DFT (PBEsol) run on WVGeSi3 [#99] finished: bulk modulus = 196 GPa
DFT (PBEsol) run on ordered Sc0.25Ga0.25Al0.5N [#111], +1.2% biaxial strain in the (001) plane finished: bulk modulus = 174 GPa
DFT (LDA) run on ordered InP0.75Sb0.25 [#121] finished: bulk modulus = 64 GPa
DFT (r2SCAN) run on In2Ni [#140] finished: bulk modulus = 77 GPa
DFT (r2SCAN) run on HfZn3 [#225] finished: bulk modulus = 111 GPa
MACE-MPA-0 (machine-learned potential) run on TiSiC2 [#115] finished: bulk modulus = 168 GPa
PET-MAD-S 1.6 (machine-learned potential) run on LaRuC [P4/nmm] finished: bulk modulus = 97 GPa
PET-OMAD-S (machine-learned potential) run on TaW2Ti [#47] finished: bulk modulus = 207 GPa
PET-OMAD-S (machine-learned potential) run on rhombohedral Al4C3, at 15 GPa finished: bulk modulus = 219 GPa [experiment: Al4C3 (R-3m) at ambient pressure: bulk modulus 233 GPa]
PET-OMAD-S (machine-learned potential) run on HfRuPtSi2 [#119] finished: bulk modulus = 200 GPa
DFT (PBEsol) run on VAlB [#63] finished: bulk modulus = 182 GPa
PET-OMAD-S (machine-learned potential) run on ilmenite-type MgGeO3, at 4 GPa finished: bulk modulus = 192 GPa [experiment: MgGeO3 (R-3): bulk modulus 180 GPa (single crystal, high-pressure single-crystal X-ray diffraction)]